Simulation summary

C2 Ge1 Zn1 Zr4 [P-6m2, no. 187] by PBE => a-axis lattice constant 3.332 Å, lattice parameter c 14.10 Å, calculated density 6.458 g/cc, average nearest-neighbor distance 2.468 Å, shortest C–X distance (X in the first shell) 2.301 Å, maximum first-shell bond length around carbon 2.309 Å
MnFe2 [P-3m1], -1.5% biaxial strain in the (0001) plane by PBE => a-axis lattice constant 3.952 Å, lattice parameter c 2.454 Å, calculated density 8.338 g/cc, average nearest-neighbor distance 2.423 Å, shortest Mn–X distance (X in the first shell) 2.425 Å, maximum first-shell bond length around manganese 2.454 Å
Nb2S2TeSe [R3m], +1.5% biaxial strain in the (0001) plane by PBE+D3(BJ) => a-axis lattice constant 3.474 Å, lattice parameter c 73.43 Å, calculated density 5.926 g/cc, average nearest-neighbor distance 2.550 Å, shortest Se–X distance (X in the first shell) 2.628 Å, maximum first-shell bond length around selenium 2.630 Å
Ge2 Hf1 O6 Zr1 [Pmm2, no. 25] by PBEsol => a-axis lattice constant 3.992 Å, b 7.986 Å, lattice parameter c 4.291 Å, calculated density 6.203 g/cc, average nearest-neighbor distance 2.045 Å
As1 Nb1 P3 W1 [Cm, no. 8], P = 4 GPa by PBEsol => a-axis lattice constant 8.741 Å, b 3.189 Å, lattice parameter c 7.503 Å, calculated density 8.100 g/cc, average nearest-neighbor distance 2.423 Å, shortest W–X distance (X in the first shell) 2.460 Å
Ge1 Si3 W2 [Amm2, no. 38], (100)-plane biaxial strain: +3% by PBEsol => a-axis lattice constant 4.516 Å, b 4.704 Å, lattice parameter c 8.141 Å, calculated density 10.07 g/cc, average nearest-neighbor distance 2.617 Å, shortest W–X distance (X in the first shell) 2.599 Å
Mg2 O5 Zn3 [Imm2, no. 44] by PBE => a-axis lattice constant 3.277 Å, b 16.35 Å, lattice parameter c 4.576 Å, calculated density 4.399 g/cc, average nearest-neighbor distance 1.991 Å
Nb1 O4 Ru1 [Cmmm, no. 65] by PBEsol => a-axis lattice constant 6.497 Å, b 6.598 Å, lattice parameter c 3.092 Å, calculated density 6.464 g/cc, average nearest-neighbor distance 1.997 Å, shortest Nb–X distance (X in the first shell) 1.994 Å
S3 Se1 Sn2 [P3m1, no. 156] by PBE+D3(BJ) => a-axis lattice constant 3.709 Å, lattice parameter c 11.73 Å, calculated density 4.903 g/cc, average nearest-neighbor distance 2.612 Å, shortest Se–X distance (X in the first shell) 2.691 Å, maximum first-shell bond length around selenium 2.691 Å
Ge1 Si7 Ti4 [C2, no. 5], -1.2% [010] uniaxial strain by PBEsol => a-axis lattice constant 4.794 Å, b 8.128 Å, lattice parameter c 8.539 Å, calculated density 4.598 g/cc, average nearest-neighbor distance 2.524 Å, shortest Si–X distance (X in the first shell) 2.495 Å
vacancy-ordered double perovskite cesium hexachlorostannate [Fm-3m, no. 225] by PBEsol => a-axis lattice constant 10.35 Å, calculated density 3.582 g/cc, average nearest-neighbor distance 2.719 Å, shortest Cl–X distance (X in the first shell) 2.451 Å, maximum first-shell bond length around chlorine 2.451 Å; vs measured: a = 10.355 Å (powder, diffraction)
N3 V1 W2 [R32, no. 155], (0001)-plane biaxial strain: -2.4% by LDA => a-axis lattice constant 4.744 Å, lattice parameter c 16.79 Å, calculated density 14.02 g/cc, average nearest-neighbor distance 2.086 Å, shortest V–X distance (X in the first shell) 2.072 Å, maximum first-shell bond length around vanadium 2.085 Å